First-principles data

- H1 In1 Lu2 (I-4m2): DFT (PBE) density 9.52 g/cm³, energy above competing phases -18 meV/atom, cohesive energy 3.72 eV/atom, states at Fermi level 0.53 per eV per atom
- Bi1 I3 (R-3): DFT (PBE) volume 52 Å³ per atom; vs measured: Bi1 I3 (P-3): volume 41.94 Å³/atom (diffraction)
- B3 Bi1 O6 (C2): r2SCAN+rVV10, Reuss's bound at 300 K Reuss bulk modulus at 300 K by r2SCAN 28.7 GPa; vs measured: bulk modulus 38 GPa (high-pressure powder XRD)
- Mn2Au5 (C2/m): DFT (r2SCAN) computed band gap 0.0 eV
- B1 Ga2 H12 Li3 (P2/c): DFT (r2SCAN) computed band gap 5.7 eV
- tetragonal CsAuCl<sub>3</sub> perovskite (I4/mmm): DD-r2SCANH with spin-orbit coupling excess of the least direct gap over the band gap by DD-r2SCANH 0.04 eV
- B2 Cr1 Mn1 (Amm2): DFT (r2SCAN) largest atomic moment 2.35 μB, magnetisation 0.00 T, size of the spin polarisation at Fermi level 0.0 %, lead of parallel spins over the best other order -28 meV per magnetic atom
- Mn2 O5 Ti1 (Cmcm): r2SCAN+U largest atomic moment 3.34 μB, magnetisation 0.00 T, lead of parallel spins over the best other order -7 meV per magnetic atom
- Eu1 O6 Sb1 Sr2 (R-3): DFT (PBEsol) energy to lift an f electron into the empty bands, in the Hubbard-I limit 7.9 eV
- F3 Fe1 (R32): r2SCAN+U magnetic moment 0.2 μB per atom
- Ge1 O6 Ta2 (Pmn2<sub>1</sub>): DFT (r2SCAN) volume 13 Å³ per atom
- BaMn5O6 (C2): r2SCAN+U largest atomic moment 4.01 μB, magnetisation 0.00 T, lead of parallel spins over the best other order -134 meV per magnetic atom